First-principles data

(10-10)-oriented Al2Ti3W3 surface (No. 155), 4.1-Å-thick slab / GGA-PBEsol / surface energy γ: 2.35 J m-2
La3YSb4 (Cmmm) / r2SCAN meta-GGA / electronic density of states near the Fermi level (within about 0.4 eV): 0.115 states/eV per atom
(100)-oriented β-lead dioxide surface (No. 136), 5.0-Å-thick slab / GW (G0W0@r²SCAN) / calculated smallest direct gap: 2.317 eV
RbCo2Se2 (I4/mmm) / PBEsol+SOC / magnetic moment: 0.34 μB/atom
YCuIn (P-62m), (10-10) surface, 6.4 Å film / SG4 (remark: doubtful: it includes the strain energy of another functional's geometry) / surface energy γ: 1.54 J m-2
6H-BaFeO3, Si atom occupying an O lattice site (site 1 of 2), site fraction 1/18 / r2SCAN meta-GGA / mean dopant–neighbour distance over the 2 closest atoms: 1.604 Å / change in average atomic volume: 13.12 %
AlCaGaS4 (No. 63), neutral Al vacancy, 56-atom simulation cell / HSE06 hybrid DFT / calculated largest energy gap near the Fermi level: 1.015 eV / calculated gap between the highest occupied and lowest unoccupied levels: 0.306 eV / net magnetic moment of the simulation cell (spin only): 1 μ_B / largest atomic spin magnetic moment: 0.179 μ_B
Co3Si (No. 194) / HISS / electronic density of states near the Fermi level (within about 0.4 eV): 0.466 states/eV per atom
Ag2Sn, (100)-oriented slab, ~7 Å thick, outermost Sn replaced by In / DFT-LDA (remark: doubtful) / work function φ: 4.38 eV
(110)-oriented Fe3TaV2 surface (No. 123), 9.9-Å-thick slab / r²SCAN+rVV10 / work function φ: 4.76 eV
(0001)-oriented Ni3Ta surface (No. 166), 6.4-Å-thick slab / HISS / work function φ: 5.04 eV
AsGa7P6 (No. 8), Sb atom occupying a P lattice site (site 1 of 6), site fraction 1/12 / r2SCAN meta-GGA / ΔE_sub: 1.01 eV
MgS4Y2 (No. 36), neutral F interstitial, 42-atom cell, μ_i = μ_i(pure element) / r²SCAN+D3(BJ)-ATM / ΔE_f: -1.91 eV
tantalum diselenide (TaSe2) (No. 187), Bi atom occupying a Se lattice site (site 3 of 4), site fraction 1/24 / HISS / electronic density of states near the Fermi level (within about 0.4 eV): 0.528 states/eV per atom
SnSi3C (Imm2) / SG4 / electronic density of states near the Fermi level (within about 0.4 eV): 0.135 states/eV per atom
F5Fr4Tl (No. 79), neutral F vacancy (5-fold site), 40-atom simulation cell / r2SCAN meta-GGA / net magnetic moment of the simulation cell (spin only): 1 μ_B / largest atomic spin magnetic moment: 0.194 μ_B
Nb6WRh (I4/mmm), (100) surface, 9.1 Å film / HSE12 / work function φ: 4.42 eV
AgLiO2Sr (No. 115) / HSE06 hybrid DFT / ρ_calc: 5.029 g/cm³ / average nearest-neighbor distance: 2.056 Å / cell length a: 5.480 Å / length of lattice vector c: 10.31 Å / mean Ag–neighbor distance (2 nearest neighbors): 2.072 Å
CaPt3Si (I4mm), neutral Si vacancy, 25-atom cell, from the pure elements / HSE06 hybrid DFT (remark: doubtful: it includes the strain energy of another functional's geometry) / ΔE_f: 3.79 eV
InSbS3 (C2/m), sheet, 1 layer / TASK / ionization potential: 6.06 eV
(010)-oriented InPt2Y surface (No. 11), 4.4-Å-thick slab / r²SCAN+SOC (remark: doubtful: it includes the strain energy of another functional's geometry) / surface energy γ: 1.16 J m-2
Au6AgSn5 (Pm) / r2SCAN meta-GGA / electronic density of states near the Fermi level (within about 0.4 eV): 0.346 states/eV per atom
CuGeSr (No. 109) / DFT-LDA / electronic density of states near the Fermi level (within about 0.2 eV): 0.482 states/eV per atom
Cd3Mg2S8Zn3 (No. 6), Be atom occupying a Mg lattice site (site 2 of 2), site fraction 1/4 / DD-RSH-CAM / calculated largest energy gap near the Fermi level: 3.538 eV / calculated gap between the highest occupied and lowest unoccupied levels: 3.538 eV
In3N2P (No. 156), neutral In vacancy (site 6 of 6), 36-atom simulation cell / HSE12s / electronic density of states near the Fermi level (within about 0.4 eV): 0.283 states/eV per atom
SrVO2H (P4/mmm), Mn substituting for V, 1 in 8 / r2SCAN meta-GGA / cell length a: 3.938 Å / length of lattice vector c: 3.667 Å / mean dopant–neighbour distance over the 6 closest atoms: 1.937 Å / change in average atomic volume: 0.019 %
C5Mo2Si2Ti (No. 160), Ta atom occupying a Ti lattice site, site fraction 1/4 / PET-MAD-S 1.6 (machine-learned potential) / ΔE_sub: 0.59 eV
Al5As3InSb3 (No. 156), Pb atom occupying an In lattice site, site fraction 1/4 / r²SCAN0 / calculated largest energy gap near the Fermi level: 0.243 eV / calculated gap between the highest occupied and lowest unoccupied levels: 0.000 eV
potassium manganese fluoride (KMnF3) (No. 11) / PBEsol+DMFT (remark: not the ground state) / largest long-lived d-shell local moment in the paramagnetic state: 4.912 μ_B / max. instantaneous d moment: 4.920 μ_B
(10-10)-oriented AgMg6Pt2 surface (No. 164), 4.0-Å-thick slab / GGA-PBEsol / surface energy γ: 0.98 J m-2
PtS4Se4Sn3 (No. 1), neutral S vacancy (site 2 of 4), 24-atom cell, μ_i = μ_i(pure element) / r²SCAN+rVV10 (remark: doubtful: it includes the strain energy of another functional's geometry) / ΔE_f: 2.24 eV
potassium chromium disulfide (KCrS2) (No. 164) / MACE-MPA-0 (machine-learned potential) / average volume per atom: 20.8 Å³/atom [measured: KCrS2 (R-3m): volume 19.99 Å³/atom (diffraction)]